DFT results

r²SCAN predicts that Ta<sub>3</sub>Fe<sub>5</sub>B<sub>2</sub> (space group P4/mbm, tetragonal) has a V/N of 11.3 Å³ per atom.
r²SCAN predicts that Na2SiO3 (space group Cmc21) has a V/N of 12.7 Å³ per atom. In the lab, Na2SiO3 (Cmc21) shows a volume of 12.58 Å³/atom (diffraction).